Calculations on Ga4AlP2As3 (R3m, #160) with DFT-LDA yield a ΔE_f of -0.40 eV atom⁻¹.
With DFT (PBEsol), we obtain for Na2HfF6 (P-31m, #162) a static k value of 6.1.
Calculations on Ta2Hf5 (I4/mmm, #139) with DFT (PBEsol) yield a lowest Γ-point phonon frequency excluding acoustic modes (imaginary reported as negative) of 49.73 cm-1.
With r2SCAN+rVV10, we obtain for SnIn2Se4 (R-3m) a ΔE_f of -0.59 eV atom⁻¹.
Calculations on SrPt2ZnMg (I-4m2, #119) with r2SCAN meta-GGA yield a DOS within ~0.2 eV of E_F of 0.348 states/eV per atom, a Drude ħω_p (rms average over x, y and z) of 4.918 eV, a basal-plane Drude plasma energy ħω_p of 4.461 eV, a c-axis Drude plasma frequency of 5.724 eV, a direction-averaged resistivity scaling figure of merit (ρ_0λ) of 15.76 10⁻¹⁶ Ω m² and a ρ_0λ within the basal plane of 18.94 10⁻¹⁶ Ω m².
With BEEF-vdW, we obtain for CdZr2Al (P4/mmm, #123) a ΔE_f of -0.30 eV atom⁻¹.
Calculations on ScAuO2 (R-3m) with evGW0@PBEsol yield a calculated direct gap E_g,dir of 3.268 eV.
With DFT (PBEsol), we obtain for Ag2TeI4 (I4/m, #87) an electron effective mass m* of 0.55 m0.
With r2SCAN+D3(BJ), we obtain for Sn2SSeTe2 (P3m1) (+1% biaxial strain in the (0001) plane) (remark: without LO-TO splitting) a highest Γ-point phonon frequency of 271 cm-1.
With DFT (PBEsol), we obtain for SbAlPAs (P-4m2, #115) a ΔE_f of 0.07 eV atom⁻¹.
With r2SCAN+rVV10, we obtain for VSSe (P3m1) a DOS within ~0.4 eV of E_F of 0.250 states/eV per atom, a spin polarization near the Fermi level of -26.50 % and a maximum atom-resolved spin moment of 1.065 μB.
With DFT (PBEsol), we obtain for Ti6PdPb (Pm-3, #200) a polycrystalline longitudinal sound velocity of 5.360 km/s, a transverse acoustic velocity v_T in polycrystalline form of 2.883 km/s and a Debye temperature from elastic constants of 375.6 K.
Calculations on Hf2TiSe6 (R-3, #148) ((0001) in-plane biaxial strain of +1.5%) with r2SCAN+D3(BJ) yield a calculated direct gap E_g,dir of 0.791 eV.
With DFT (PBEsol), we obtain for TiNiSi4 (P4/mmm, #123) a DOS within ~0.2 eV of E_F of 0.360 states/eV per atom, a VRH shear modulus G of 98.61 GPa, a VRH-averaged elastic modulus E of 242.4 GPa, a single-crystal elastic constant C11 of 240.1 GPa, a single-crystal elastic constant C12 of 96.11 GPa and a single-crystal elastic constant C13 of 100.2 GPa.
With r2SCAN meta-GGA, we obtain for Mg4STeSe2 (Amm2, #38) a directionally averaged hole effective mass (harmonic mean) of 0.524 m0, a highest Γ-point phonon frequency of the simulation cell of 319.7 cm-1 and a mixing energy relative to Mg4STe3 and Mg4SSe3 in the Amm2 structure of 18.00 meV/atom.
With PBEsol+D3(BJ), we obtain for InGa3Sb4 (R3m) (remark: doubtful: it includes the strain energy of another functional's geometry) a ΔE_f of -0.02 eV atom⁻¹.
With evGW0@r2SCAN, we obtain for CdCN2 (R-3m, #166) ((0001) in-plane biaxial strain of -1%) a calculated band gap E_g of 4.15 eV.
Calculations on KTl2InBr4 (P2/m, #10) ((100) biaxial strain, ε_∥ = -2.4%, ε_⊥ = 0) with PBE0 yield a calculated direct gap E_g,dir of 2.937 eV.
Calculations on Zr2Pd4HgAu (Cmmm, #65) with PET-OMAD-S (machine-learned potential) yield a ΔE_f of -0.68 eV atom⁻¹.
With DFT (PBEsol), we obtain for tetragonal SrC2 ((001) in-plane biaxial strain of -1.5%) an E(ε) − E(0) of 3.658 meV/atom and a mean in-plane stress (negative in compression) of -1.980 GPa.
With r2SCAN+D3(BJ)-ATM, we obtain for HfVInN (P-3m1) a ΔE_f of -0.93 eV atom⁻¹.
With DFT (PBEsol), we obtain for Sc2BiO2 (I4/mmm, #139) a single-crystal elastic constant C33 of 130.7 GPa, a single-crystal elastic constant C44 of 20.20 GPa, a Poisson's ratio (Hill) of 0.305, a polycrystalline longitudinal sound velocity of 4.533 km/s, a transverse acoustic velocity v_T in polycrystalline form of 2.399 km/s and a Debye temperature from elastic constants of 312.1 K.
With MN15-L, we obtain for Ca2PdPtH8 (C2/m, #12) a directionally averaged hole effective mass (harmonic mean) of 0.790 m0.
With PET-OMat-S (machine-learned potential), we obtain for LaRh2In2B (P4/mmm) a single-crystal elastic constant C44 of 51.73 GPa, a Poisson's ratio (Hill) of 0.311, a polycrystalline longitudinal sound velocity of 4.437 km/s, a transverse acoustic velocity v_T in polycrystalline form of 2.325 km/s and a Debye temperature from elastic constants of 289.1 K.
Calculations on YSc2InN4 (Pmmm, #47) with PET-OMat-S (machine-learned potential) yield a ΔE_f of -1.30 eV atom⁻¹.
With DFT (PBEsol), we obtain for LiBa2AgP2 (P-6m2, #187) an electron effective mass m* of 0.45 m0.
Calculations on CuZr2 (C2/m, #12) (external pressure of 2.5 GPa) with PET-MAD-S 1.6 (machine-learned potential) (remark: without LO-TO splitting) yield a highest Γ-point phonon frequency of 236 cm-1.
Calculations on MgB2SiO6 (R-3, #148) with vdW-DF2 yield a calculated band gap E_g of 6.17 eV.
Calculations on SrPbO3 (C2/m) with vdW-DF yield a ΔE_f of -1.87 eV atom⁻¹. When SrPbO3 (Pnma) is measured, the formation enthalpy is -949.4 kJ/mol (powder, 298.15 K, isoperibol solution calorimetry in 6M HCl).
Calculations on half-Heusler HfIrSb (F-43m, #216) with HSE06 hybrid DFT yield a bulk modulus B_0 of 176 GPa.
With LAK, we obtain for LiTaSe3 (R3c, #161) (remark: doubtful: it includes the strain energy of another functional's geometry) a ΔE_f of -0.86 eV atom⁻¹.
Calculations on HfPd2O6 (P-31m, #162) with r2SCAN+rVV10 yield a directionally averaged hole effective mass (harmonic mean) of 1.355 m0.